Computed values

formula & space group & system & lab value & theory & remark & result \\
\hline
GaAl$_5$N$_6$ & Cm & - & - & HSE06 & - & calculated largest E$_g$ near the Fermi energy 4.936 eV; calculated HOMO-LUMO gap 4.936 eV \\
Mg$_6$ZnO$_7$ & R-3m & - & - & revTPSS & - & calculated largest E$_g$ near the Fermi energy 3.492 eV; calculated HOMO-LUMO gap 3.492 eV \\
hexagonal tungsten bronze-type AlF$_3$ & - & V$_\text{F}$[0] (site 1 of 4), 24-atom simulation cell & undoped AlF3 (R-3c): band gap = 11.0 eV (approximate value) & PBEsol & - & calculated largest E$_g$ near the Fermi energy 4.908 eV; calculated HOMO-LUMO gap 1.182 eV \\
Al$_3$Ga$_3$PN$_5$ & P1 & - & - & r2SCAN & - & calculated largest E$_g$ near the Fermi energy 2.184 eV; calculated HOMO-LUMO gap 2.184 eV \\
InGaZnO$_4$ & Imma & In$_\text{Ga}$[0], 28-atom simulation cell & undoped InGaZnO4 (R-3m): band gap = 3.27 eV (powder, optical gap) & HSE06 & - & calculated largest E$_g$ near the Fermi energy 3.409 eV; calculated HOMO-LUMO gap 3.409 eV \\
6H-ZnS & - & Al$_\text{Zn}$ (site 2 of 3), substituted fraction x = 1/18 & undoped ZnS (6H, P63mc): band gap = 3.84 eV & r2SCAN & - & calculated largest E$_g$ near the Fermi energy 2.590 eV; calculated HOMO-LUMO gap 0.000 eV \\
GaAlBi$_2$ & P1 & Sb$_\text{Bi}$ (site 6 of 6), substituted fraction x = 1/12 & - & PBE0 & doubtful: the k-mesh, or the interpolation on it, may be too coarse & calculated largest E$_g$ near the Fermi energy 0.466 eV; calculated HOMO-LUMO gap 0.466 eV \\
InAl$_2$P$_3$ & P3m1 & - & - & PBE+D3 & - & calculated largest E$_g$ near the Fermi energy 1.285 eV; calculated HOMO-LUMO gap 1.285 eV \\
GaBP$_2$ & R3m & Ga$_\text{B}$[0], 28-atom simulation cell & - & r2SCAN & doubtful & calculated largest E$_g$ near the Fermi energy 0.881 eV; calculated HOMO-LUMO gap 0.881 eV \\
Sb$_2$SeTe$_2$ & - & P$_\text{Se}$ in a sheet, x_P = 25% & - & HSE06 & - & calculated largest E$_g$ near the Fermi energy 1.040 eV; calculated HOMO-LUMO gap 0.000 eV \\
Ge2SSe & Pmn21 & Sn substituting for Ge (next to 3 S), 1 in 16 & undoped Ge2SSe (alloy, Pnma): band gap = 1.28 eV (optical absorption) & rev-vdW-DF2 & - & calculated largest E$_g$ near the Fermi energy 0.864 eV; calculated HOMO-LUMO gap 0.864 eV \\
berndtite (SnS$_2$) & P-3m1 & -1.2% biaxial strain in the (0001) plane & unstrained SnS2 (P-3m1): band gap = 2.34 eV (indirect absorption edge at 5-300 K) & LDA & - & calculated largest E$_g$ near the Fermi energy 1.264 eV; calculated HOMO-LUMO gap 1.264 eV \\
HfVO$_4$ & Pmn2$_1$ & - & - & B3LYP & - & calculated largest E$_g$ near the Fermi energy 3.027 eV; calculated HOMO-LUMO gap 3.027 eV; largest local magnetic moment (spin contribution) 1.020 μ_B \\
MgZnO2 & Cm & La substituting for Mg (site 2 of 3), 1 in 6 & MgZnO2 (alloy, P63mc): band gap = 4.5 eV (film) & PBEsol & - & calculated largest E$_g$ near the Fermi energy 1.480 eV; calculated HOMO-LUMO gap 0.000 eV \\
Mg$_2$GeSiO$_6$ & R3 & - & - & revPBE & - & calculated largest E$_g$ near the Fermi energy 4.419 eV; calculated HOMO-LUMO gap 4.419 eV \\
MgGe$_2$Br$_6$ & P-3m1 & Sb$_\text{Ge}$, substituted fraction x = 1/8 & - & revTPSS & doubtful: the moment doesn't fit the electron count, so bands are partly filled on this k-mesh & calculated largest E$_g$ near the Fermi energy 1.972 eV; calculated HOMO-LUMO gap 0.000 eV \\
InGa$_3$S$_4$ & P3m1 & Ge$_\text{Ga}$ (site 3 of 3), x_Ge = 8.33% & - & PBE+D3(BJ) & - & calculated largest E$_g$ near the Fermi energy 0.456 eV; calculated HOMO-LUMO gap 0.000 eV \\
TiSi2O6 & C222 & neutral O vacancy (next to 2 Si), 36-atom cell & - & r2SCAN & - & calculated largest E$_g$ near the Fermi energy 4.027 eV; calculated HOMO-LUMO gap 4.027 eV \\
Li$_3$SbS$_3$ & R-3 & Sb$_\text{i}$[0], 28-atom simulation cell & - & PBEsol & - & calculated largest E$_g$ near the Fermi energy 0.710 eV; calculated HOMO-LUMO gap 0.000 eV \\
chalcopyrite ZnGeAs$_2$ & - & - & band gap = 1.16 eV (chalcopyrite) & r2SCAN+D3(BJ) & - & calculated largest E$_g$ near the Fermi energy 0.329 eV; calculated HOMO-LUMO gap 0.329 eV \\
GeSi$_4$C$_5$ & P3m1 & - & - & PBE & - & calculated largest E$_g$ near the Fermi energy 1.476 eV; calculated HOMO-LUMO gap 1.476 eV \\
Li$_2$ZrWO$_6$ & R3 & - & - & r2SCAN & - & calculated largest E$_g$ near the Fermi energy 3.522 eV; calculated HOMO-LUMO gap 3.522 eV \\
Ge$_2$SiN$_4$ & Cc & Si$_\text{Ge}$[0] (site 2 of 2), 28-atom simulation cell & - & SCAN & - & calculated largest E$_g$ near the Fermi energy 2.831 eV; calculated HOMO-LUMO gap 2.831 eV \\
Li$_2$ClBr & R-3m & - & - & PBE & - & calculated largest E$_g$ near the Fermi energy 5.008 eV; calculated HOMO-LUMO gap 5.008 eV \\